crystal, space group, case, method, remark, result, experimental value
Pb4GeSeTe4, "R3m, No. 160", "biaxial ε∥ = +1.6%, (0001) plane", PBEsol, -, ε⊥ (normal to the (0001) plane) -1.694 %, -
TaCuAl2, I-4m2, -, vdW-DF-C09, doubtful: it includes the strain energy of another functional's geometry, formation energy per atom -0.09 eV/atom, -
InSe (indium(II) selenide), -, 2D form, PBEsol, without LO-TO splitting, top zone-centre optical mode 228 cm^-1, -
Ti4CN3, "C2/m, No. 12", -, GFN1-xTB (tight binding), -, volume 9.4 Å³ per atom, -
ordered Ge0.5Si2Sn0.5C2, "Imm2, No. 44", "biaxial ε∥ = -3%, (001) plane", PBEsol, -, mean in-plane normal stress in the tension-positive convention -9.440 GPa, -
gallium aluminum antimonide (Ga2AlSb3), "Cm, No. 8", -, PBE, -, theoretical density 4.913 g/cm³; ⟨dNN⟩ 2.688 Å; a-axis length 7.607 Å; unit cell dimension b 13.18 Å; lattice parameter c 7.607 Å; conventional unit cell angle β 109.4 °, -
Na3AsSe3, "P2_13, No. 198", "biaxial ε∥ = -1.2%, (001) plane", PET-MAD-S 1.6 (machine-learned potential), -, total energy per atom referenced to zero strain 0.901 meV atom⁻¹; mean in-plane normal stress in the tension-positive convention -0.492 GPa, -
aktashite (Cu6Hg3As4S12), -, "uniaxially strained by +3% along [0001], zero transverse strain", GLLB-SC, -, theoretical Eg (direct) 1.060 eV, -
bismuth ruthenium iron oxide (Bi2RuFeO6), "R3, No. 146", -, PBE, doubtful, density of states within about 0.2 eV of the Fermi energy 0.647 states/eV per atom; spin polarisation near the Fermi level 44.44 %, -
ordered PbGe0.5Si0.5O4, "P3, No. 143", -, SevenNet-l3i5 (machine-learned potential), without LO-TO splitting, top zone-centre optical mode 954 cm^-1, -
Lu2SbBi, "R-3m, No. 166", -, PBE+D3, -, volume 28.8 Å³ per atom, -
copper zinc tin oxide (CuZnSn2O6), "R3, No. 146", with the lattice vectors of CdZnSn2O6, PBE, -, ⟨dNN⟩ 2.098 Å; Cu-site bond length averaged over the 6 nearest neighbours 2.238 Å, -
ordered W0.5Mo0.5SSe, "P3m1, No. 156", "biaxial ε∥ = -1.2%, (0001) plane", GLLB-SC, doubtful: the gap is so narrow that the bands may be inverted, directionally averaged hole effective mass (harmonic mean) 0.783 mₑ, -
ordered Sn0.25Si0.75O2, "P2/m, No. 10", -, MACE-MPA-0 (machine-learned potential), -, volume 9.1 Å³ per atom, -
zinc aluminum antimonide (Zn6AlSb), "R-3m, No. 166", -, PBE, -, formation energy per atom 0.11 eV/atom, -
Ta (elemental tantalum), "Im-3m, No. 229", "biaxial ε∥ = +1%, (001) plane", EAM (force field), -, total energy per atom referenced to zero strain 2.560 meV atom⁻¹; mean in-plane normal stress in the tension-positive convention 2.282 GPa, -
Ta6CN2, C2/m, -2.4% biaxial strain in the (001) plane, r²SCAN, -, volume 13.2 Å³ per atom, -
tantalum molybdenum rhenium sulfide (Ta2MoReS8), "Cm, No. 8", "biaxial ε∥ = +2.4%, (100) plane", LDA, doubtful, density of states within about 0.4 eV of the Fermi energy 0.236 states/eV per atom, -
ordered Ga0.5Al0.5As0.5Sb0.5, "R3m, No. 160", -, PBEsol, -, softest optical mode frequency at q = 0 (negative if unstable) 53.14 cm^-1, -
MnS, Fm-3m, -, PBE+D2, not the ground state, volume 15.6 Å³ per atom, volume = 17.82 Å³/atom (diffraction)
cobalt nickel silicide (Co2NiSi6), "C2/m, No. 12", ordered C2/m structure, PBEsol, -, theoretical density 5.056 g/cm³; ⟨dNN⟩ 2.294 Å; a-axis length 6.522 Å; unit cell dimension b 11.28 Å; lattice parameter c 6.535 Å; conventional unit cell angle β 109.4 °, -
kesterite-type copper zinc tin selenide, -, "(001) plane strained biaxially by +2%, remaining dimensions unchanged", PBE, -, total energy per atom referenced to zero strain 6.692 meV atom⁻¹; mean in-plane normal stress in the tension-positive convention 2.214 GPa, -
Ba4HfSnTi2O12, Amm2, -, PBEsol, -, a-axis length 8.102 Å; unit cell dimension b 8.129 Å; lattice parameter c 8.230 Å; theoretical density 6.949 g/cm³; ⟨dNN⟩ 2.134 Å, -
B6As, R-3m, -, BLYP, -, theoretical Eg (direct) 2.435 eV, "B6As (R-3m): smallest direct gap = 3.46 eV (film, room-temperature spectroscopic ellipsometry)"
rhombohedral Bi, R-3m, -, r²SCAN+D3(BJ), -, volume 35.4 Å³ per atom, volume = 35.38 Å³/atom (diffraction)
InBNAs, "P-6m2, No. 187", -, PBE+D3(BJ), -, compression modulus 64 GPa, -
BaMn2As2 (barium manganese arsenide), "I4/mmm, No. 139", non-spin-polarized, rSCAN, doubtful: it includes the strain energy of another functional's geometry, E − EFM (FM-initialized reference) 763.6 meV per Mn atom, -
Mo4Se7Te, Cm, -, PBEsol, -, Mo-site bond length averaged over the 6 nearest neighbours 2.574 Å, -
Ga2AlAs3, P3m1, "+3% biaxial strain in the (0001) plane, other dimensions held", GFN1-xTB (tight binding), -, total energy per atom referenced to zero strain 16.16 meV atom⁻¹; mean in-plane normal stress in the tension-positive convention 3.542 GPa, -
ordered Zr0.25Ti0.75Si, "P2_1/m, No. 11", +1.5% strain applied along the [010] axis, r²SCAN, -, volume 15.6 Å³ per atom, -
Pd3Ni4 intermetallic, "R-3m, No. 166", magnetic moments reversed on every other (11-20) plane, PBE, -, maximum local spin moment 0.532 Bohr magnetons; ΔE relative to the ferromagnetic (FM) start 60.50 meV per Ni atom, -
Al4Ga2PNAs4, "C222, No. 21", -, LDA, -, formation energy per atom -0.54 eV/atom, -